Calculated properties

According to DFT-r2SCAN, tetragonal ordered In$_{0.5}$Ga$_{0.5}$Sb (P$\bar{4}$m2) has a length of lattice vector a of 4.479 angstrom, a c lattice constant of 12.75 angstrom, a mass per unit volume of 5.559 g/cm3 and a mean distance to the closest neighbouring atom of 2.732 angstrom.

When unstrained SrHfO3 (perovskite) is measured, the density is 7.74 g/cm³ (from unit-cell volume). According to DFT-r2SCAN, SrHfO3 (Cmcm) (+2% biaxial strain in the (001) plane) has a length of lattice vector a of 8.293 angstrom, a unit cell dimension b of 8.391 angstrom, a c lattice constant of 8.068 angstrom, a mass per unit volume of 7.433 g/cm3, a mean distance to the closest neighbouring atom of 2.197 angstrom and a shortest Sr nearest-neighbour distance of 2.596 angstrom.

According to rVV10, PtCl₃I (C2/m) has a length of lattice vector a of 11.13 angstrom, a unit cell dimension b of 7.650 angstrom, a c lattice constant of 7.936 angstrom, a mass per unit volume of 5.577 g/cm3, a mean distance to the closest neighbouring atom of 2.453 angstrom and a cell angle beta (conventional cell) of 131.0 degrees.

According to DFT-HSE06, rhombohedral Sc$_{2}$PbSnO$_{6}$ (R3) ((0001) in-plane biaxial strain of +2%) has a length of lattice vector a of 5.641 angstrom, a c lattice constant of 14.48 angstrom, a mass per unit volume of 6.387 g/cm3, a mean distance to the closest neighbouring atom of 2.112 angstrom, a shortest Sn nearest-neighbour distance of 2.084 angstrom and a maximum distance from Sn to its first-shell neighbors of 2.125 angstrom.

When MgGeO3 (R-3) is measured, a = 4.936, c = 13.76 Å (ilmenite) and the density is 4.97 g/cm³ (ilmenite). According to DFT-HSE06, ilmenite-type MgGeO3 (R-3) has a length of lattice vector a of 4.936 angstrom, a c lattice constant of 13.75 angstrom, a mass per unit volume of 4.977 g/cm3 and a mean distance to the closest neighbouring atom of 1.892 angstrom.

At the DFT-HSE06 level, tetragonal Ba$_{4}$BiTe$_{2}$Br (I4/mmm) shows a length of lattice vector a of 7.020 angstrom, a c lattice constant of 14.15 angstrom, a mass per unit volume of 5.207 g/cm3, a mean distance to the closest neighbouring atom of 3.480 angstrom and an average nearest-neighbor distance around Ba (CN = 6) of 3.520 angstrom.

According to r²SCAN+D3(BJ), monoclinic HfZrS$_{3}$Se (Cm) has a length of lattice vector a of 13.53 angstrom, a unit cell dimension b of 3.681 angstrom, a c lattice constant of 6.369 angstrom, a mass per unit volume of 5.280 g/cm3, a mean distance to the closest neighbouring atom of 2.563 angstrom and a cell angle beta (conventional cell) of 118.1 degrees.

According to DFT-r2SCAN, orthorhombic NbPd$_{2}$ (Immm) ((100) in-plane biaxial strain of -1%) has a length of lattice vector a of 2.858 angstrom, a unit cell dimension b of 3.889 angstrom, a c lattice constant of 8.330 angstrom, a mass per unit volume of 10.96 g/cm3, a mean distance to the closest neighbouring atom of 2.775 angstrom and a shortest Nb nearest-neighbour distance of 2.778 angstrom.

At the DFT-r2SCAN level, orthorhombic NiCo (Fddd) shows a length of lattice vector a of 5.027 angstrom, a unit cell dimension b of 5.025 angstrom, a c lattice constant of 6.727 angstrom, a mass per unit volume of 9.196 g/cm3, a mean distance to the closest neighbouring atom of 2.447 angstrom and an average nearest-neighbor distance around Ni (CN = 12) of 2.469 angstrom.

At the HSE06+D3 level, hexagonal GaBNAs (P$\bar{6}$m2) (at 1 GPa) shows a length of lattice vector a of 3.262 angstrom, a mass per unit volume of 4.413 g/cm3, a mean distance to the closest neighbouring atom of 1.883 angstrom, a shortest As nearest-neighbour distance of 1.883 angstrom, a maximum distance from As to its first-shell neighbors of 1.883 angstrom and a change in cell volume of -4.558 %.

At the DFT-r2SCAN level, orthorhombic HfSnO$_{4}$ (Cmmm) ((001) in-plane biaxial strain of -3%) shows a length of lattice vector a of 6.566 angstrom, a unit cell dimension b of 6.615 angstrom, a c lattice constant of 3.268 angstrom, a mass per unit volume of 8.453 g/cm3, a mean distance to the closest neighbouring atom of 2.021 angstrom and a shortest Sn nearest-neighbour distance of 2.011 angstrom.

At the DFT-r2SCAN level, tetragonal W$_{2}$RuNi (P4/mmm) shows a length of lattice vector a of 3.811 angstrom, a c lattice constant of 3.824 angstrom, a mass per unit volume of 15.77 g/cm3 and a mean distance to the closest neighbouring atom of 2.695 angstrom.

According to DFT-r2SCAN, monoclinic RbAg$_{2}$AuS$_{2}$ (C2/m) ((010) in-plane biaxial strain of -0.8%) has a length of lattice vector a of 10.29 angstrom, a unit cell dimension b of 5.821 angstrom, a c lattice constant of 5.634 angstrom, a mass per unit volume of 5.535 g/cm3, a mean distance to the closest neighbouring atom of 2.564 angstrom and a shortest Rb nearest-neighbour distance of 3.573 angstrom.

According to DFT-r2SCAN, hexagonal Ti$_{3}$Ir$_{2}$NiAl$_{3}$ (P$\bar{6}$2m) has a length of lattice vector a of 7.112 angstrom, a c lattice constant of 3.021 angstrom, a mass per unit volume of 8.380 g/cm3, a mean distance to the closest neighbouring atom of 2.547 angstrom, a shortest Al nearest-neighbour distance of 2.405 angstrom and a maximum distance from Al to its first-shell neighbors of 2.405 angstrom.

According to DFT-r2SCAN, trigonal Pt$_{3}$Au$_{2}$Cu (P$\bar{3}$m1) has a length of lattice vector a of 2.787 angstrom, a c lattice constant of 13.77 angstrom, a mass per unit volume of 18.69 g/cm3, a mean distance to the closest neighbouring atom of 2.700 angstrom, a shortest Cu nearest-neighbour distance of 2.614 angstrom and a maximum distance from Cu to its first-shell neighbors of 2.787 angstrom.

According to DFT-r2SCAN, HfNbInC (P-3m1) has a length of lattice vector a of 3.246 angstrom, a c lattice constant of 14.61 angstrom, a mass per unit volume of 9.916 g/cm3 and a mean distance to the closest neighbouring atom of 2.432 angstrom.

At the DFT-HSE06 level, rhombohedral Ge$_{3}$Si$_{11}$ (R3m) (+0.8% uniaxial strain parallel to [1$\bar{1}$00]) shows a length of lattice vector a of 3.901 angstrom, a c lattice constant of 66.44 angstrom, a mass per unit volume of 3.012 g/cm3, a mean distance to the closest neighbouring atom of 2.365 angstrom, a shortest Ge nearest-neighbour distance of 2.388 angstrom and a maximum distance from Ge to its first-shell neighbors of 2.407 angstrom.

According to DFT-r2SCAN, NbMoCr2C2 (P4mm) has a length of lattice vector a of 3.080 angstrom, a c lattice constant of 7.097 angstrom, a mass per unit volume of 7.815 g/cm3 and a mean distance to the closest neighbouring atom of 2.014 angstrom.

As measured, CdSnO3 (perovskite type, Pnma) has a density of 7.615 g/cm³ (X-ray cell volume). According to DFT-r2SCAN, monoclinic CdSnO$_{3}$ (P2$_{1}$/m) has a length of lattice vector a of 5.833 angstrom, a unit cell dimension b of 3.253 angstrom, a c lattice constant of 8.340 angstrom, a mass per unit volume of 6.184 g/cm3, a mean distance to the closest neighbouring atom of 2.056 angstrom and a cell angle beta (conventional cell) of 108.7 degrees.

According to DFT-HSE06, trigonal MgZn$_{3}$Se$_{3}$Te (P3m1) ((11$\bar{2}$0) in-plane biaxial strain of -1%) has a length of lattice vector a of 4.133 angstrom, a c lattice constant of 13.47 angstrom, a mass per unit volume of 4.830 g/cm3, a mean distance to the closest neighbouring atom of 2.497 angstrom, a shortest Se nearest-neighbour distance of 2.457 angstrom and a maximum distance from Se to its first-shell neighbors of 2.573 angstrom.

In experiments on BiVO4 (I41/a), a = 5.147, c = 11.722 Å (tetragonal scheelite type). In experiments on BiVO4 (pucherite, Pbcn), the density is 6.63 g/cm³ (calculated from unit cell, X-ray). At the DFT-HSE06 level, tetragonal scheelite BiVO4 (I41/a) shows a length of lattice vector a of 5.110 angstrom, a c lattice constant of 11.63 angstrom, a mass per unit volume of 7.084 g/cm3 and a mean distance to the closest neighbouring atom of 1.830 angstrom.

According to DFT-r2SCAN, monoclinic Y$_{4}$AsP$_{2}$Se (P2/m) has a length of lattice vector a of 7.013 angstrom, a unit cell dimension b of 4.048 angstrom, a c lattice constant of 7.037 angstrom, a mass per unit volume of 5.034 g/cm3, a mean distance to the closest neighbouring atom of 2.834 angstrom and a cell angle beta (conventional cell) of 109.3 degrees.

In the lab, Mg2PN3 (Cmc21) shows a = 9.705 Å (powder X-ray diffraction, on the paper's own axes). According to DFT-r2SCAN, wurtzite-derived Mg$_{2}$PN$_{3}$ has a length of lattice vector a of 9.712 angstrom, a unit cell dimension b of 5.645 angstrom, a c lattice constant of 4.692 angstrom, a mass per unit volume of 3.140 g/cm3, a mean distance to the closest neighbouring atom of 1.777 angstrom and a shortest N nearest-neighbour distance of 1.615 angstrom.

At the DFT-r2SCAN level, monoclinic ordered Ta$_{0.5}$Nb$_{0.5}$Pt (C2/m) ((001) in-plane biaxial strain of +2.4%) shows a length of lattice vector a of 9.488 angstrom, a unit cell dimension b of 5.711 angstrom, a c lattice constant of 6.837 angstrom, a mass per unit volume of 16.51 g/cm3, a mean distance to the closest neighbouring atom of 2.823 angstrom and a shortest Pt nearest-neighbour distance of 2.818 angstrom.

In experiments on ZrGeO4 (I41/a), a = 4.871, c = 10.57 Å (scheelite). At the DFT-PBEsol level, scheelite-type ZrGeO$_{4}$ shows a length of lattice vector a of 4.869 angstrom, a c lattice constant of 10.54 angstrom, a mass per unit volume of 6.061 g/cm3, a mean distance to the closest neighbouring atom of 1.840 angstrom and an average nearest-neighbor distance around Ge (CN = 4) of 1.780 angstrom.

According to DFT-r2SCAN, orthorhombic RhPdZnIn (Cmm2) has a length of lattice vector a of 4.335 angstrom, a unit cell dimension b of 4.344 angstrom, a c lattice constant of 6.477 angstrom, a mass per unit volume of 10.61 g/cm3, a mean distance to the closest neighbouring atom of 2.657 angstrom and an average nearest-neighbor distance around In (CN = 14) of 2.929 angstrom.

At the DFT-r2SCAN level, rhombohedral ScZn$_{3}$InO$_{6}$ (R3m) (at 8 GPa) shows a length of lattice vector a of 3.311 angstrom, a c lattice constant of 41.09 angstrom, a mass per unit volume of 5.770 g/cm3, a mean distance to the closest neighbouring atom of 1.959 angstrom, a shortest O nearest-neighbour distance of 1.910 angstrom and a maximum distance from O to its first-shell neighbors of 2.169 angstrom.

At the DFT-r2SCAN level, monoclinic Ni$_{5}$Ge (C2/m) shows a length of lattice vector a of 7.763 angstrom, a unit cell dimension b of 3.552 angstrom, a c lattice constant of 4.956 angstrom, a mass per unit volume of 9.325 g/cm3, a mean distance to the closest neighbouring atom of 2.452 angstrom and a cell angle beta (conventional cell) of 107.4 degrees.

According to DFT-r2SCAN, orthorhombic ScPb (Cmcm) has a length of lattice vector a of 4.261 angstrom, a unit cell dimension b of 11.11 angstrom, a c lattice constant of 4.254 angstrom, a mass per unit volume of 8.320 g/cm3 and a mean distance to the closest neighbouring atom of 2.981 angstrom.

At the DFT-r2SCAN level, InAlBAs₃ (Cm) shows a length of lattice vector a of 12.95 angstrom, a unit cell dimension b of 3.847 angstrom, a c lattice constant of 5.631 angstrom, a mass per unit volume of 4.959 g/cm3, a mean distance to the closest neighbouring atom of 2.252 angstrom and a cell angle beta (conventional cell) of 115.7 degrees.

At the DFT-r2SCAN level, orthorhombic Tl$_{2}$PdCl$_{3}$Br (Amm2) (+0.8% uniaxial strain parallel to [001]) shows a length of lattice vector a of 4.221 angstrom, a unit cell dimension b of 10.44 angstrom, a c lattice constant of 10.14 angstrom, a mass per unit volume of 5.213 g/cm3, a mean distance to the closest neighbouring atom of 2.618 angstrom and a shortest Cl nearest-neighbour distance of 2.318 angstrom.

At the DFT-r2SCAN level, half-Heusler MnCoTe (-3% uniaxial strain parallel to [111]) shows a length of lattice vector a of 5.824 angstrom, a mass per unit volume of 8.128 g/cm3, a mean distance to the closest neighbouring atom of 2.480 angstrom, a shortest Mn nearest-neighbour distance of 2.476 angstrom, a maximum distance from Mn to its first-shell neighbors of 2.537 angstrom and an average Poisson strain of 0.918 %.